DFT results

Compound, Space group, Case, Method, Remark, IP [eV], experiment
Y₂CF₂(11-20) surface, No. 164, thickness t = 7.3 Å, HSE06, -, 3.34, -
Pb5SnS4Se2, P-3m1, "(10-10) surface, 7.3 Å film", PBEsol, -, 4.94, -
TiSnSe4, P2/c, "sheet, 2 layers", MGGAC, -, 6.50, -
Sr₅Se₄Te(100) surface, No. 87, thickness t = 14.9 Å, HSE12s+SOC, -, 4.84, -
Ba₂CdAsBi(110) surface, No. 36, thickness t = 9.1 Å, LDA, -, 2.37, -
Ga₂PAs(010) surface, No. 11, thickness t = 17.6 Å, PBEsol, -, 4.83, -
h-BN, P63/mmc, "sheet, 2 layers", rev-vdW-DF2, -, 6.02, -
Ir2InO6, P-31m, "(11-20) surface, 5.1 Å film", r2SCAN, -, 5.75, -
SrWO4, Cmc21, "(010) surface, 14.5 Å film", HISS, -, 8.48, -
Ge₂STe(010) surface, No. 11, thickness t = 10.0 Å, LDA, -, 5.13, -
Cu2TeSe3, Cc, "(010) surface, 17.1 Å film", TM, -, 4.74, -
KRuTeO₆(11-20) surface, No. 149, thickness t = 10.4 Å, PBEsol, not the ground state; doubtful, 5.76, -
ZnTe(110) surface, -, thickness t = 4.3 Å, optB86b-vdW, -, 5.48, ionisation energy = 5.76 eV ((110) face)
In₃Ga₃STe₅, No. 8, "isolated sheet, 1L", HISS, doubtful, 5.81, -
BaVSn₂F₈(010) surface, No. 2, thickness t = 16.5 Å, PBEsol, -, 2.69, -
Cs₂TeCl₄Br₂(100) surface, No. 139, thickness t = 15.1 Å, HSE06, -, 6.75, -